DFT results

* silicon(IV) oxide (110) (I-4), d_slab = 18.8 Å: HSE06@PBE theoretical lowest direct band-gap energy E_dir 5.630 eV; vs expt.: bulk SiO2 (P42/mnm): optical gap 8.75 eV (single crystal, 290 K, optical absorption threshold)
* anhydrite (CaSO4) (Cmcm), (100) surface, 7.0 Å film: PBEsol theoretical lowest direct band-gap energy E_dir 5.824 eV
* Al1 As3 Ga1 In2 P1 (010) (Cm), d_slab = 6.2 Å: PBE0@PBE theoretical lowest direct band-gap energy E_dir 1.914 eV
* Ga1 In1 Se2 (P-3m1), two-dimensional crystal, 2L: HSE06@PBE theoretical lowest direct band-gap energy E_dir 1.829 eV
* Ge2 Si3 (100) (C2/m), 9.8-Å-thick slab passivated with hydrogen: HSE06 theoretical lowest direct band-gap energy E_dir 1.650 eV
* gallium monoarsenide (110), d_slab = 6.1 Å: HSE06@PBE theoretical lowest direct band-gap energy E_dir 1.601 eV; vs expt.: bulk GaAs (F-43m): band gap 1.37 eV (surface-barrier photoresponse)
* As1 Ga3 P2 (010) (Imm2), d_slab = 5.9 Å: RPBE theoretical lowest direct band-gap energy E_dir 1.022 eV
* S1 Se1 Sn1 (Cm), two-dimensional crystal, 1L nanosheet: LAK theoretical lowest direct band-gap energy E_dir 1.486 eV
* gallium monoselenide (P-6m2): PBE0@PBE theoretical lowest direct band-gap energy E_dir 2.195 eV; vs expt.: smallest direct gap 2.03 eV (ε, single crystal, optical absorption)
* BiSbI6 (R3): HSE06 theoretical lowest direct band-gap energy E_dir 2.740 eV
* gallium mononitride (10-10), d_slab = 5.6 Å: PBE+D3(BJ) theoretical lowest direct band-gap energy E_dir 1.910 eV; vs expt.: bulk GaN (wurtzite, P63mc): band gap 3.4 eV (at Γ)
* GST-124 (R3m): HSE06 theoretical lowest direct band-gap energy E_dir 0.419 eV
* magnesium metasilicate (100) (C2/m), d_slab = 12.6 Å: LAK theoretical lowest direct band-gap energy E_dir 5.463 eV; vs expt.: bulk MgSiO3 (enstatite, Pbca): band gap 8.8 eV (300 K, normal-incidence specular reflectance)
* O3 Sc1 Y1 (C2/m): PBEsol theoretical lowest direct band-gap energy E_dir 3.837 eV
* SnSi2 (C2/m), (100) surface, 12.3 Å film, hydrogen-capped: revPBE theoretical lowest direct band-gap energy E_dir 0.635 eV
* zincblende SiGe (110), 6.0-Å-thick slab passivated with hydrogen: HSE06 theoretical lowest direct band-gap energy E_dir 2.230 eV
* Hf1 Se6 Zr2 (P-31m), two-dimensional crystal, 2L: PBE0@PBE theoretical lowest direct band-gap energy E_dir 2.672 eV
* zincblende cadmium(II) selenide (110), d_slab = 12.9 Å: PBE+D3(BJ) theoretical lowest direct band-gap energy E_dir 1.203 eV; vs expt.: bulk CdSe (zincblende, F-43m): band gap 1.7 eV (300 K)
* α-cesium fluorosulfinate (Pnma): HSE06 theoretical lowest direct band-gap energy E_dir 6.280 eV
* Ba5 P4 (Pnma): HSE06 (remark: doubtful: the k-mesh, or the interpolation on it, may be too coarse) theoretical lowest direct band-gap energy E_dir 1.850 eV
* alpha-gallium sesquioxide (0001) (R-3c), d_slab = 6.7 Å: HSE06@PBE theoretical lowest direct band-gap energy E_dir 4.822 eV; vs expt.: bulk Ga2O3 (α (corundum), R-3c): smallest direct gap 5.3 eV
* InGaAlP3 (Imm2), (010) surface, 9.9 Å film: PBE+D3(BJ) theoretical lowest direct band-gap energy E_dir 1.407 eV
* Al2 As5 Ga1 In2 (R3m): PBEsol+D3(BJ) theoretical lowest direct band-gap energy E_dir 0.326 eV
* rocksalt scandium(III) nitride (110) (Fm-3m), d_slab = 9.6 Å: BLYP theoretical lowest direct band-gap energy E_dir 0.923 eV; vs expt.: bulk ScN (rock-salt, Fm-3m): smallest direct gap 2.1 eV
* C1 Ca1 F1 K1 O3 (11-20) (P-6m2), d_slab = 5.2 Å: LDA theoretical lowest direct band-gap energy E_dir 4.184 eV
* Si2N2O (Cmc21), (010) surface, 5.5 Å film: PBEsol theoretical lowest direct band-gap energy E_dir 2.799 eV
* Ge2 S5 Sc2 (P-3m1), two-dimensional crystal, 2L: optB88-vdW theoretical lowest direct band-gap energy E_dir 1.066 eV
* Se1 Te1 W1 (P-3m1), two-dimensional crystal, 3L: HSE06@PBE theoretical lowest direct band-gap energy E_dir 1.340 eV
* tetradymite-type Sb2SeTe2 (R-3m), two-dimensional crystal, 2L: HSE06+D3(BJ) theoretical lowest direct band-gap energy E_dir 0.661 eV; vs expt.: bulk Sb2SeTe2 (R-3m): band gap 0.34 eV (296 K, optical transmission)
* Cd1 Mg1 Se2 (R-3m): HSE06@PBE theoretical lowest direct band-gap energy E_dir 1.622 eV
* hafnium(IV) oxide (001) (Pbca), d_slab = 5.1 Å: HSE06@PBE theoretical lowest direct band-gap energy E_dir 4.888 eV; vs expt.: bulk HfO2 (phase not stated): smallest direct gap 5.9 eV
* Ge2 S1 Se2 Sn1 (11-20) (P3m1), d_slab = 4.0 Å: HSE03 theoretical lowest direct band-gap energy E_dir 1.806 eV